DFT results

Calculations on TiCrAs (P-62m) with DFT (r2SCAN) yield a B0 of 118 GPa. With DFT (r2SCAN), we obtain for YAl₃O₆ (C2/c) a B0 of 171 GPa. Calculations on Ca3Zn3Te2O12 (Ia-3d) with r2SCAN+rVV10 yield a B0 of 125 GPa. Calculations on Ba₂CaSeO₆ (Fm3̄m) with DFT (r2SCAN) yield a B0 of 123 GPa. Calculations on Li₂Pd₅Si (Cmcm) with DFT (r2SCAN) yield a B0 of 120 GPa. With DFT (r2SCAN), we obtain for Ba₃PdCd₃ (Imm2) a B0 of 25 GPa. With r2SCAN+rVV10, we obtain for BeZnSn₂As₄ (I4̄) a B0 of 67 GPa. Calculations on Cu₂ZnSiS₄ (Pc) with r2SCAN+rVV10 yield a B0 of 90 GPa. With DFT (r2SCAN), we obtain for Hf₁₄ZrOsO₃₂ (P1) a B0 of 218 GPa. Calculations on Sr₅Ge₂N₆ (P2₁2₁2₁) with DFT (r2SCAN) yield a B0 of 71 GPa. With DFT (r2SCAN), we obtain for BaFe₂Al₉ (P6/mmm) a B0 of 79 GPa. In the lab, BaFe2Al9 (P6/mmm) shows a bulk modulus of 75 GPa (295 K, synchrotron powder XRD to 7 GPa). Calculations on Co₄Pt₅ (I4/mmm) with DFT (r2SCAN) yield a B0 of 242 GPa.